DFT results

Task: estimate the LDA result for a (100)-oriented surface of Al2GaP2N in No. 44 (3.6 Å thick film) (remark: doubtful: it includes the strain energy of another functional's geometry).
Answer: surface energy γ 0.92 J/m2

Q: What does SevenNet-0 (machine-learned potential) give for a neutral vacant nitrogen site (next to 5 Mo and 1 Ru) in molybdenum ruthenium nitride (Mo2RuN3) in No. 9 (supercell size: 36 atoms, reference: pure elements)?
A: The formation energy is 0.51 eV.

Q: What does r2SCAN give for the (100) surface of Ag2CuSn in Pmn21 (4.7 Å film) (remark: doubtful: it includes the strain energy of another functional's geometry)?
A: The surface energy γ is 0.77 J/m2.

Q: What does LDA give for a (001)-oriented surface of molybdenum cobalt sulfide (Mo2CoS4) in No. 12 (10.8 Å thick film)?
A: The calculated energy band gap is 0.00 eV.

Q: What does PBEsol give for tantalum vanadium hydride (TaVH) in No. 8?
A: The volume per atom is 11.0 A^3/atom.

Q: What does PET-MAD-S 1.6 (machine-learned potential) give for a (11-20)-oriented surface of GaInNAs in No. 156 (5.6 Å thick film)?
A: The surface energy γ is 0.71 J/m2.

Q: What does PBEsol give for a (111)-oriented surface of palladium ditelluride in No. 205 (3.8 Å thick film) (remark: doubtful)?
A: The E_vac − E_F is 4.70 eV.

Task: estimate the optB88-vdW result for a two-dimensional crystal of BiSnSbTe4 in No. 160 (2L) (remark: doubtful).
Answer: ionization potential 5.03 eV

Q: What does PBEsol give for rock salt zirconium monocarbide in No. 225?
A: The volume per atom is 12.7 A^3/atom.
As measured, it has a volume of 12.98 Å³/atom (298 K, diffraction).

Task: estimate the r2SCAN+rVV10 result for the (100) surface of orthorhombic NiGe in Pnma (8.0 Å film).
Answer: surface energy γ 2.22 J/m2

Q: What does r2SCAN give for an oxygen atom occupying a carbon lattice site (site 2 of 2) in zeta-Nb4C3 (substituted fraction x = 1/12) (remark: doubtful: the average over energy may be far from the value at the Fermi level itself, and can even change the other way)?
A: The near-Fermi-level density of states (DOS, window half-width ≈ 0.4 eV) is 0.340 states/eV per atom.

Q: What does PBE+D3(BJ) give for Ga3InSeS3 in No. 156?
A: The m_h* (harmonic average over directions) is 0.355 m_e.

Task: estimate the LDA result for Al2Ga2N3P in No. 156 (remark: doubtful: it includes the strain energy of another functional's geometry).
Answer: formation energy from the elements -0.90 eV atom⁻¹

Q: What does PET-MAD-S 1.6 (machine-learned potential) give for scandium aluminum gallium arsenide (Sc2AlGa3As6) in No. 157?
A: The polycrystalline shear modulus in the Voigt-Reuss-Hill approximation is 19.21 GPa, the polycrystalline Young's modulus (Hill) is 52.28 GPa, the frequency of the highest optical mode at Γ in the computed cell is 343.7 1/cm and the formation energy referenced to the P3m1 phases of AlGaAs2 and ScGaAs2 is 12.75 meV atom⁻¹.

Task: estimate the PBEsol result for a neutral Si vacancy (next to 2 Mo, 5 Si and 3 W) in WMoSi4 in Cmmm (36-atom cell, from the pure elements).
Answer: formation energy 3.07 eV

Task: estimate the PBEsol result for a neutral V vacancy in a sheet of WVS4 (36-atom cell).
Answer: near-Fermi-level density of states (DOS, window half-width ≈ 0.4 eV) 0.471 states/eV per atom, electron spin polarization in an energy window around E_F -10.58 %, total spin magnetic moment of the cell 4.017 μ_B and maximum spin magnetic moment on a single atom 0.383 μ_B

Task: estimate the r2SCAN+D3(BJ)-ATM result for a bismuth atom occupying a platinum lattice site (next to 6 Se) in Pt3S2Se4 in No. 164 (substituted fraction x = 1/12).
Answer: near-Fermi-level density of states (DOS, window half-width ≈ 0.4 eV) 0.194 states/eV per atom

Task: estimate the r2SCAN+rVV10 result for the (100) surface of SrIn2Al2 in Imm2 (9.4 Å film) (remark: doubtful: it includes the strain energy of another functional's geometry).
Answer: surface energy γ 0.81 J/m2

Q: What does r2SCAN+rVV10 give for BiAgOCl2 in No. 63 (remark: doubtful: differences from other cells or methods may come from unequal k-meshes, smearings or other settings)?
A: The m_h* (harmonic average over directions) is 2.071 m_e.

Task: estimate the PET-MAD-S 1.6 (machine-learned potential) result for Cd4SeS3 in P-43m.
Answer: bulk modulus B 58 GPa

Q: What does SevenNet-0 (machine-learned potential) give for anti-CdI2-type dititanium oxide?
A: The volume per atom is 12.3 A^3/atom.

Task: estimate the LDA result for the (110) surface of PbGe in F-43m (9.1 Å film) (remark: doubtful).
Answer: near-Fermi-level density of states (DOS, window half-width ≈ 0.2 eV) 0.164 states/eV per atom

Task: estimate the PBEsol result for a (11-20)-cut slab of TiCu intermetallic (ca. 8 Å thick).
Answer: E_vac − E_F 3.25 eV

Task: estimate the PBEsol result for a neutral vacant nickel site in palladium nickel germanide (PdNiGe2) in No. 31 (periodic cell with 32 atoms).
Answer: mean outward displacement of first-shell atoms from the defect site -0.018 Å and maximum atomic displacement in the host lattice 0.090 Å

Task: estimate the LDA result for BaGa3Au2 intermetallic in No. 164.
Answer: near-Fermi-level density of states (DOS, window half-width ≈ 0.4 eV) 0.407 states/eV per atom

Q: What does LDA give for a neutral palladium self-interstitial in strontium palladium oxide (Sr2PdO3) in No. 71 (supercell size: 30 atoms, reference: pure elements) (remark: doubtful: it includes the strain energy of another functional's geometry)?
A: The formation energy is 2.72 eV.

Task: estimate the PBE result for NaSbSSe in R3m.
Answer: unit cell dimension a 4.065 Å, lattice constant c 20.82 Å, calculated density 4.276 g/cc, average nearest-neighbor distance ⟨d_NN⟩ 2.855 Å and minimum interatomic distance 2.808 Å

Task: estimate the mBJ result for Zn3CdGe2Si2O12 in P1.
Answer: m_h* (harmonic average over directions) 2.411 m_e

Q: What does PBE give for a (100)-oriented surface of lanthanum zinc indium arsenide (LaZn2InAs) in No. 129 (9.4 Å thick film)?
A: The average nearest-neighbor distance ⟨d_NN⟩ is 2.759 Å, the slab thickness between the outermost nuclei is 7.583 Å and the minimum interatomic distance is 2.562 Å.

Q: What does PBE give for In2PN in P-4m2?
A: The Debye temperature (elastic) is 309.4 K.

Task: estimate the LDA result for GeSiO4 in No. 65.
Answer: calculated E_g^dir 3.099 eV

Q: What does PET-OMAD-S (machine-learned potential) give for mercury zinc cadmium telluride (Hg4ZnCdTe6) in No. 5?
A: The bulk modulus B is 33 GPa.